{"formula": "zirconium monogermanide", "case": "(10-10)-oriented film, ~10 Å thick", "xc": "PBEsol", "remark": "doubtful", "mean density of states in a window of roughly ±0.2 eV centred on E_F [states/eV per atom]": 0.294}
{"formula": "L10 NiPt (110)", "case": "t_film = 5.8 Å", "xc": "PET-OMat-S (machine-learned potential)", "surface energy per unit area [J/m^2]": 2.2}
{"formula": "orthorhombic B2 Fe1 Ni1", "sg": "Pmn21, orthorhombic", "case": "neutral B vacancy (next to 2 B, 3 Fe and 4 Ni), 32-atom host supercell", "xc": "r²SCAN", "mean density of states in a window of roughly ±0.4 eV centred on E_F [states/eV per atom]": 0.505, "DOS spin polarization near E_F [%]": -20.72, "cell spin magnetic moment [Bohr magnetons]": 9.442, "maximum local spin moment [Bohr magnetons]": 1.911}
{"formula": "orthorhombic B2 Nb1 Ta1", "sg": "Amm2, orthorhombic", "xc": "r²SCAN", "mean density of states in a window of roughly ±0.4 eV centred on E_F [states/eV per atom]": 0.202}
{"formula": "BaSrSi4", "sg": "I-4m2", "case": "(100) surface, 6.7 Å film", "xc": "PBEsol", "average nearest-neighbor distance ⟨d_NN⟩ [Å]": 2.622, "slab thickness between the outermost nuclei [Å]": 4.647, "min. internuclear distance [Å]": 2.327}
{"formula": "pyrite-type palladium disulfide", "xc": "r²SCAN", "mean density of states in a window of roughly ±0.4 eV centred on E_F [states/eV per atom]": 0.552}
{"formula": "trigonal Ag6 As4 Na3 P2 Sc3", "sg": "P321, trigonal", "case": "neutral As vacancy (next to 6 Ag and 3 Na), supercell size: 36 atoms, reference: pure elements", "xc": "PBE", "formation energy [eV]": 1.2}
{"formula": "monoclinic cadmium metastannate", "sg": "C2/m, monoclinic", "case": "Sb substitutional on Sn, 25% Sb doping", "xc": "r²SCAN", "computed largest gap near E_F [eV]": 1.047, "computed energy gap between occupied and unoccupied states [eV]": 0.000, "observed": "undoped CdSnO3 (Pnma): band gap = 3.0 eV (powder)"}
{"formula": "orthorhombic Cd2 S3 Se1 Zn2", "sg": "Amm2, orthorhombic", "xc": "PBE", "computed band gap [eV]": 1.0}
{"formula": "orthorhombic Mo1 Ta1 W2", "sg": "Cmm2, orthorhombic", "xc": "PBEsol", "remark": "without LO-TO splitting", "highest optical phonon frequency at Γ [cm⁻¹]": 236}
{"formula": "monoclinic Al1 As4 Ga3", "sg": "Pm, monoclinic", "xc": "PBE", "remark": "doubtful: it includes the strain energy of another functional's geometry", "E_form [eV/atom]": -0.4}
{"formula": "Ni", "case": "(001) film, about 9 Å thick, with Fe for the outermost Ni", "xc": "PBE", "mean density of states in a window of roughly ±0.2 eV centred on E_F [states/eV per atom]": 1.222, "DOS spin polarization near E_F [%]": -69.91, "maximum local spin moment [Bohr magnetons]": 2.824}